DFT results

Mn1 Si4 V1 (P4/mmm) | DFT (PBE) | calculated band gap 0.0 eV
4H-SnS2 (P63mc) | HSE06 hybrid DFT | calculated band gap 2.1 eV; vs observed: band gap = 2.22 eV (4-layer polytype, optical absorption)
Fe2 H4 Y1 (I4₁/a) | r2SCAN meta-GGA | calculated band gap 0.0 eV
Ag1 Cl6 Cs2 Tc1 (Fm3̄m) | HSE06 hybrid DFT | calculated band gap 1.6 eV
Al1 La2 O6 Sc1 (C2/m) | r2SCAN meta-GGA | calculated band gap 4.5 eV
FeBe3 (Pm-3m) | DFT (PBE) | calculated band gap 0.0 eV
Ba5 F10 Mn2 Te2 (R3̄m) | r2SCAN+U | calculated band gap 1.8 eV
As1 Li1 S1 Te1 (C2) | HSE06 hybrid DFT | calculated band gap 0.6 eV
potassium hexafluoronickelate(III) (P4/m) | r2SCAN+U | calculated band gap 0.9 eV
sodium cobalt phosphate (Aem2) | DFT (PBE) | calculated band gap 1.2 eV
CsSc2F7 (I4/mcm) | r2SCAN meta-GGA | calculated band gap 6.8 eV
Al4 Gd1 (I4/mmm) | r2SCAN meta-GGA | calculated band gap 0.0 eV
barium hexafluorotitanate (R3̄m) | HSE06 hybrid DFT | calculated band gap 6.7 eV
MoTe4Br (P-1) | rev-vdW-DF2 | calculated band gap 0.7 eV
gallium niobate (P4̄2₁m) | r2SCAN meta-GGA | calculated band gap 2.4 eV
Ba2 Cl1 N1 (R3̄m) | HSEsol | calculated band gap 1.8 eV